First-principles data

KRuBi2O6 (R3), -3.6% biaxial strain in the (0001) plane, other dimensions held | DFT (PBEsol) | density of states within about 0.2 eV of the Fermi level 0.474 states/eV per atom | spin polarisation near the Fermi level -32.74 % | largest spin moment on one atom 0.537 μB | energy relative to the unstrained cell 35.14 meV/atom | mean in-plane stress, positive in tension -10.93 GPa
rhombohedral Ir2 Li1 Sc4 (R-3m, No. 166) | HISS (remark: doubtful: it relaxed to a cell whose proportions differ from the given one's by over 8%) | density of states within about 0.2 eV of the Fermi level 0.579 states/eV per atom
Ru3Pt2Ni (C2/m) | optB86b-vdW | density of states within about 0.2 eV of the Fermi level 1.246 states/eV per atom
hexagonal Pd2 Sn3 (P63/mmc, No. 194), (10-10) plane strained biaxially by -4.5% | BLYP | density of states within about 0.2 eV of the Fermi level 0.328 states/eV per atom
tetragonal Se2 Zr3 (I4/mmm, No. 139), pressure: 1.5 GPa | DFT (LDA) | density of states within about 0.2 eV of the Fermi level 0.461 states/eV per atom
orthorhombic Cu5 V1 (Cmmm, No. 65) | N12 | density of states within about 0.2 eV of the Fermi level 0.733 states/eV per atom | spin polarisation near the Fermi level 21.76 % | largest spin moment on one atom 1.667 μB
ZnSiN2 (R-3m) | rSCAN | density of states within about 0.2 eV of the Fermi level 0.167 states/eV per atom | mean Fermi velocity 2.348 10⁵ m/s
SrLi2Ni (Cmcm) | SOGGA | density of states within about 0.2 eV of the Fermi level 0.430 states/eV per atom
monoclinic Co2 Ge4 Ni1 Pd1 (Pm, No. 6) | DFT (PBEsol) | density of states within about 0.2 eV of the Fermi level 0.392 states/eV per atom
tetragonal W4 Zr5 (I4/mmm, No. 139) | DFT (r2SCAN) | density of states within about 0.2 eV of the Fermi level 1.085 states/eV per atom
LiCo2Si (Fm-3m) | DFT (LDA) | density of states within about 0.2 eV of the Fermi level 0.606 states/eV per atom | mean Fermi velocity 3.711 10⁵ m/s
tetragonal Co1 Ga5 U1 (P4/mmm, No. 123), (001) plane strained biaxially by +1.5% | WC | density of states within about 0.2 eV of the Fermi level 0.640 states/eV per atom
tetragonal Ag5 Ta1 Zn4 (P4/mmm, No. 123) | DFT (r2SCAN) | density of states within about 0.2 eV of the Fermi level 0.353 states/eV per atom | shear modulus (Hill average) 35.37 GPa | Young's modulus (Hill average) 96.35 GPa | elastic constant C11 180.2 GPa | elastic constant C12 80.59 GPa | elastic constant C13 103.4 GPa
rutile WO2 (P42/mnm, No. 136), (100) plane strained biaxially by +1% | SCAN | density of states within about 0.2 eV of the Fermi level 0.299 states/eV per atom | energy relative to the unstrained cell 2.205 meV/atom | mean in-plane stress, positive in tension 3.646 GPa
AuPdNiGa (Pmmm) | hybrid DFT (HSE06) | density of states within about 0.2 eV of the Fermi level 0.210 states/eV per atom | mean Fermi velocity 4.029 10⁵ m/s
tetragonal Ag1 Hf1 Pd1 (I4mm, No. 107), under uniaxial strain of +0.5% in the [110] direction | optPBE-vdW | density of states within about 0.2 eV of the Fermi level 0.395 states/eV per atom | mean Fermi velocity 5.166 10⁵ m/s | energy relative to the unstrained cell 0.274 meV/atom | uniaxial stress, positive in tension 1.052 GPa
HfVS2Se2 (P-3m1) | DFT (LDA) | density of states within about 0.2 eV of the Fermi level 0.419 states/eV per atom | spin polarisation near the Fermi level 5.19 % | largest spin moment on one atom 0.569 μB | magnetocrystalline anisotropy per volume (positive for an easy axis) -0.107 MJ/m³ | orbital moment of the most magnetic element -0.003 μB
Mo3SiC (Cmcm), on the lattice of Ta3SiC | r²SCAN-L | density of states within about 0.2 eV of the Fermi level 0.776 states/eV per atom
rhombohedral C3 Sb2 Ta5 (R-3m, No. 166) | DFT (PBEsol) | density of states within about 0.2 eV of the Fermi level 0.540 states/eV per atom
monoclinic Nb2 Pt1 Se6 (C2/m, No. 12), pressure: 2 GPa | DFT (LDA) | density of states within about 0.2 eV of the Fermi level 0.206 states/eV per atom
CoAgInSb (Pmn21) | DFT (LDA) | density of states within about 0.2 eV of the Fermi level 0.464 states/eV per atom
tetragonal Co1 Ga1 Ni1 Pt1 (P4/nmm, No. 129) | DFT (r2SCAN) | density of states within about 0.2 eV of the Fermi level 0.690 states/eV per atom | spin polarisation near the Fermi level -67.72 % | largest spin moment on one atom 1.560 μB
Ti2TaC (P63/mmc), at 15 GPa | DFT (PBEsol) | density of states within about 0.2 eV of the Fermi level 0.835 states/eV per atom
tetragonal Mn1 Pd6 Ti1 (P4/mmm, No. 123), pressure: 10 GPa | DFT (PBEsol) | density of states within about 0.2 eV of the Fermi level 0.694 states/eV per atom | spin polarisation near the Fermi level 24.12 % | shear modulus (Hill average) 95.68 GPa | Young's modulus (Hill average) 253.7 GPa | elastic constant C11 315.9 GPa | elastic constant C12 205.7 GPa
rhombohedral Nb1 Pt1 Se6 Sn1 (R3, No. 146), using the NbSnPtS6 cell parameters | hybrid DFT (HSE06) | density of states within about 0.2 eV of the Fermi level 0.369 states/eV per atom
AuCu (Pm-3m), +2.4% biaxial strain in the (001) plane, other dimensions held | DFT (r2SCAN) | density of states within about 0.2 eV of the Fermi level 0.302 states/eV per atom | mean Fermi velocity 10.86 10⁵ m/s | energy relative to the unstrained cell 12.97 meV/atom | mean in-plane stress, positive in tension 6.160 GPa
D019 Fe3Ga (P63/mmc), spins parallel | TM | density of states within about 0.2 eV of the Fermi level 0.559 states/eV per atom | spin polarisation near the Fermi level -36.28 % | largest spin moment on one atom 2.257 μB [experiment: Fe3Ga (Fm-3m): ordered moment 2.5 μB (for Fe)]
rhombohedral Ag1 Mg4 Pd2 Rh1 (R-3m, No. 166), +3% equibiaxial strain in (11-20), other strain components zero | DFT (LDA) | density of states within about 0.2 eV of the Fermi level 0.424 states/eV per atom
orthorhombic Al2 Cu2 Ir1 Ru1 (Fmm2, No. 42) | hybrid DFT (HSE06) | density of states within about 0.2 eV of the Fermi level 0.260 states/eV per atom
orthorhombic Cu1 P1 Pt1 Te2 (Cmc21, No. 36) | OFR2 | density of states within about 0.2 eV of the Fermi level 0.234 states/eV per atom
HfSc2PdCu2Zn3 (Amm2), -0.75% biaxial strain in the (001) plane | DFT (PBEsol) | density of states within about 0.2 eV of the Fermi level 0.731 states/eV per atom | energy relative to the unstrained cell 0.884 meV/atom | mean in-plane stress, positive in tension -1.157 GPa
tetragonal Cu4 Fe3 Ni1 (P-4m2, No. 115) | optB88-vdW | density of states within about 0.2 eV of the Fermi level 0.685 states/eV per atom | spin polarisation near the Fermi level -44.11 % | largest spin moment on one atom 2.562 μB